{"formula": "GaAl4N2P3", "sg": "I-4m2", "xc": "DFT (LDA)", "remark": "doubtful: it includes the strain energy of another functional's geometry", "formation energy per atom [eV per atom]": -0.77}
{"formula": "hexagonal RbAlSi", "sg": "#187", "xc": "PET-MAD-S 1.6 (machine-learned potential)", "lowest zone-centre optic mode frequency (negative when imaginary) [cm^-1]": 87.65}
{"formula": "K2NiF4-type Ba2ZrO4", "case": "uniaxially strained by +2% along [100]", "measured": "unstrained Ba2ZrO4 (I4/mmm): volume 17.16 Å³/atom (diffraction)", "xc": "DFT (r2SCAN)", "average volume per atom [Å³ per atom]": 17.1}
{"formula": "GaAl3PAs3", "sg": "Amm2", "case": "+1.5% biaxial strain in the (001) plane", "xc": "M05-2X", "computed lowest direct bandgap [eV]": 3.872}
{"formula": "trigonal Cd3HgSTe3", "sg": "#156", "case": "uniaxially strained by -0.5% along [11-20]", "xc": "DFT (r2SCAN)", "lowest zone-centre optic mode frequency (negative when imaginary) [cm^-1]": 18.87}
{"formula": "cubic Hf3TiC4", "sg": "#221", "xc": "MS-PBEl", "average volume per atom [Å³ per atom]": 11.9}
{"formula": "trigonal Cs2CoS2F", "sg": "#164", "xc": "DFT (PBEsol)", "harmonic mean of the directional hole effective masses [m_0]": 2.350, "Voigt–Reuss–Hill shear modulus [GPa]": 31.58, "E_VRH [GPa]": 80.08, "C11 [GPa]": 106.7, "C12 [GPa]": 33.55}
{"formula": "FeVO4", "sg": "F222", "measured": "FeVO4 (P-1): formation enthalpy -277.72 kcal/mol (298 K)", "xc": "rev-vdW-DF2", "remark": "doubtful: it includes the strain energy of another functional's geometry", "formation energy per atom [eV per atom]": -1.93}
{"formula": "Rb2TeO4", "sg": "I-42m", "xc": "DFT (r2SCAN)", "lowest zone-centre optic mode frequency (negative when imaginary) [cm^-1]": 44.90, "direction-averaged optical dielectric constant": 2.011, "isotropically averaged refractive index n(λ → ∞)": 1.418, "Δn (n_e − n_o)": -0.007}
{"formula": "rhombohedral Na2SnGeCl6", "sg": "#146", "xc": "hybrid DFT (HSE06)", "computed E_g [eV]": 4.64}
{"formula": "orthorhombic BaSr3Co2Pd2N2", "sg": "#69", "case": "(010) biaxial strain, ε_∥ = +1%, ε_⊥ = 0", "xc": "DFT (PBEsol)", "mean density of states in a window of roughly ±0.2 eV centred on E_F [states/eV per atom]": 0.440, "energy relative to the unstrained structure [meV atom⁻¹]": 2.824, "mean in-plane normal stress in the tension-positive convention [GPa]": 2.176}
{"formula": "rhombohedral Sb2Se2Te", "sg": "#166", "case": "under 1.5 GPa", "xc": "HSE06+D3(BJ)", "computed lowest direct bandgap [eV]": 0.577}